First-principles data

r2SCAN meta-GGA run on intermetallic V3Mo3Sn2 (space group R-3, rhombohedral) finished: a = 7.092 Å, c-axis length = 17.32 Å, mass per unit volume = 8.954 g/cc, average nearest-neighbor distance = 2.557 Å
HSE06+D3 run on Br (space group Cmce, orthorhombic) finished: a = 7.322 Å, lattice constant b = 4.422 Å, c-axis length = 8.784 Å, mass per unit volume = 3.732 g/cc, average nearest-neighbor distance = 2.303 Å, shortest Br nearest-neighbour distance = 2.303 Å [expt.: a = 6.67, b = 4.48, c = 8.72 Å (123 K, diffraction, on the paper's own axes), density 3.937 g/cm³ (solid, 265.9 K, solid at melting point)]
HSE06 hybrid DFT run on MgB2GeO6 (space group R-3, rhombohedral), under 4 GPa pressure finished: a = 4.544 Å, c-axis length = 14.24 Å, mass per unit volume = 4.197 g/cc, average nearest-neighbor distance = 1.494 Å, shortest O nearest-neighbour distance = 1.371 Å, distance from O to its farthest first-shell neighbor = 1.371 Å
r2SCAN meta-GGA run on intermetallic LaOsAl4 (space group Pmma, orthorhombic), under biaxial strain of +2.4% in the (010) plane finished: a = 8.002 Å, lattice constant b = 4.123 Å, c-axis length = 7.269 Å, mass per unit volume = 6.052 g/cc, average nearest-neighbor distance = 2.645 Å, shortest Os nearest-neighbour distance = 2.418 Å